Computed values

Measurements on CuGaS2 (I-42d) find a volume of 18.72 Å³/atom (diffraction).
Task: estimate the PBE+D3(BJ) result for chalcopyrite CuGaS2 (I-42d).
Answer: V/N 18.6 Å3/atom

In the lab, ZnS (F-43m) shows a volume of 19.09 Å³/atom (diffraction).
Q: What does Stillinger-Weber (force field) give for zincblende ZnS (F-43m)?
A: The V/N is 19.7 Å3/atom.

Q: What does PBE+D3(BJ) give for AlBNP (P-6m2)?
A: The V/N is 14.0 Å3/atom.

Task: estimate the DFT (r2SCAN) result for the lead tin titanium oxide Pb2SnTiO6 (Pmm2).
Answer: V/N 13.2 Å3/atom

Task: estimate the DFT (PBEsol) result for Zn2Cd2SeTe3 (C2).
Answer: V/N 29.3 Å3/atom

Task: estimate the DFT (PBE) result for the zirconium hafnium nitride Zr2HfN3 (Immm).
Answer: V/N 12.0 Å3/atom

Q: What does rigid-ion Morse (force field) give for the barium strontium titanium oxide BaSrTi2O6 (Cm) (ε_biax = -2% in the (001) plane) (remark: doubtful)?
A: The V/N is 12.2 Å3/atom.

Q: What does DFT (PBEsol) give for intermetallic YAlGa (Cmcm)?
A: The V/N is 20.3 Å3/atom.

Measurements on unstrained InP (F-43m) find a volume of 25.03 Å³/atom (diffraction).
Task: estimate the PBE+D3(BJ) result for zincblende InP (ε_biax = +3% in the (001) plane).
Answer: V/N 26.4 Å3/atom

Q: What does DFT (PBEsol) give for intermetallic TiNi2Ag (Fm-3m)?
A: The V/N is 13.0 Å3/atom.

Q: What does PET-OMAD-S (machine-learned potential) give for Ga7N4P3 (R3m) (+1% axial strain in the [0001] direction)?
A: The V/N is 14.8 Å3/atom.

Experiment gives K3Bi (P63/mmc) a volume of 45.17 Å³/atom (diffraction).
Q: What does DFT (LDA) give for cubic K3Bi?
A: The V/N is 35.8 Å3/atom.